Relaxed structures from a DFT study of rutile GeO2 (P42/mnm) with Ce on 4.17% of the Ge sites (1.5×10²¹ cm⁻³); periodic array of neutral dopants, at the undoped r2SCAN lattice

They can include metastable forms, forms that only their symmetry keeps from distorting, and reference structures, such as a clean host or a free molecule. Many lattices were held, and may come from another functional.

A doped cell (1 Ce, 23 Ge and 48 O atoms), relaxed in r2SCAN on the undoped crystal's lattice:
72
Lattice="0 8.8233 0 -8.8233 0 0 4.4117 4.4117 8.6103" pbc="T T T"
Ge -4.416 0.011 0
O -3.018 1.315 0
O -7.356 1.527 0
O -1.315 3.018 0
O -5.694 3.12 0
Ge -4.387 4.387 0
Ge -0.011 4.416 0
O -3.12 5.694 0
O -7.539 5.858 0
O -1.527 7.356 0
O -5.858 7.539 0
Ce -8.691 8.691 0
O -5.26 0.874 1.44
O -3.539 3.539 1.433
O -7.944 3.594 1.435
O -5.262 5.262 1.421
O -0.874 5.26 1.44
O -3.594 7.944 1.435
Ge -2.203 2.203 1.459
Ge -6.563 2.276 1.455
Ge -6.572 6.572 1.483
Ge -2.276 6.563 1.455
O -0.896 0.896 1.633
O -7.874 7.874 1.759
Ge -4.402 4.402 2.844
O -5.741 3.083 2.879
O -1.36 3.091 2.884
Ge 0 4.413 2.878
O -3.083 5.741 2.879
O 1.388 5.7 2.901
O -5.7 7.435 2.901
O -1.379 7.46 2.877
Ge -4.413 8.823 2.878
O -3.091 10.183 2.884
O 1.363 10.203 2.877
Ge -0.013 8.837 2.977
Ge -2.207 2.207 4.299
Ge 2.203 2.209 4.305
O -3.552 3.552 4.252
O 0.859 3.552 4.305
O -5.27 5.27 4.253
O -0.861 5.273 4.305
Ge -2.209 6.621 4.305
Ge 2.205 6.619 4.311
O -3.552 7.964 4.305
O -5.273 9.685 4.305
O 0.859 7.964 4.358
O -0.858 9.681 4.357
Ge -4.425 4.425 5.633
O -5.791 3.048 5.734
O -1.288 3.024 5.71
Ge -0.001 4.412 5.732
O -3.048 5.791 5.734
O 1.321 5.771 5.726
O -5.771 7.502 5.726
O -1.329 7.495 5.732
Ge -4.412 8.825 5.732
O -3.024 10.112 5.71
O 1.329 10.152 5.732
Ge 0.01 8.814 5.766
O -3.462 12.286 6.851
O 3.516 5.308 6.977
Ge -2.16 10.984 7.127
O -0.849 5.286 7.17
Ge 2.208 6.615 7.152
Ge -2.151 6.688 7.155
O -3.532 8.006 7.175
O 0.873 7.951 7.177
O -0.85 9.674 7.189
O 3.538 9.672 7.17
Ge 2.136 10.975 7.155
O 0.818 12.356 7.175

A doped cell (1 Ce, 23 Ge and 48 O atoms), relaxed in r2SCAN on the undoped crystal's lattice:
72
Lattice="0 8.8233 0 -8.8233 0 0 4.4117 4.4117 8.6103" pbc="T T T"
Ge -4.412 0 0
Ce 0 0 0
O -2.993 1.3 0
O -7.321 1.502 0
O -1.3 2.993 0
O -5.698 3.126 0
Ge -4.412 4.412 0
Ge 0 4.412 0
O -3.126 5.698 0
O -7.523 5.831 0
O -1.502 7.321 0
O -5.831 7.523 0
O -5.245 0.877 1.438
O -7.946 3.579 1.438
O -3.551 3.551 1.428
O -0.877 5.245 1.438
O -5.273 5.273 1.428
O -3.579 7.946 1.438
Ge -2.227 2.227 1.471
Ge -6.554 2.27 1.456
Ge -6.596 6.596 1.471
Ge -2.27 6.554 1.456
O -0.924 0.924 1.698
O -7.9 7.9 1.698
Ge -4.412 4.412 2.845
O -5.74 3.083 2.88
O -1.374 3.107 2.893
Ge 0 4.412 2.878
O -3.083 5.74 2.88
O 1.374 5.716 2.893
O -5.716 7.449 2.893
O -1.371 7.452 2.876
Ge -4.412 8.823 2.878
O -3.107 10.198 2.893
O 1.371 10.195 2.876
Ge 0 8.823 2.98
Ge -2.206 2.206 4.305
Ge 2.206 2.206 4.305
O -3.553 3.553 4.253
O 0.86 3.551 4.305
O -5.27 5.27 4.253
O -0.86 5.272 4.305
Ge -2.206 6.618 4.305
Ge 2.206 6.618 4.305
O -3.551 7.963 4.305
O -5.272 9.684 4.305
O 0.858 7.965 4.357
O -0.858 9.682 4.357
Ge -4.412 4.412 5.631
O -5.783 3.04 5.734
O -1.304 3.037 5.718
Ge 0 4.412 5.732
O -3.04 5.783 5.734
O 1.304 5.786 5.718
O -5.786 7.519 5.718
O -1.329 7.495 5.73
Ge -4.412 8.823 5.732
O -3.037 10.128 5.718
O 1.329 10.152 5.73
Ge 0 8.823 5.766
O 3.488 5.335 6.912
O -3.488 12.311 6.912
Ge 2.184 6.639 7.14
Ge -2.184 11.008 7.14
O -0.833 5.289 7.172
Ge -2.142 6.681 7.154
O -3.535 7.99 7.172
O 0.861 7.962 7.182
O -0.861 9.684 7.182
O 3.535 9.656 7.172
Ge 2.142 10.965 7.154
O 0.833 12.358 7.172
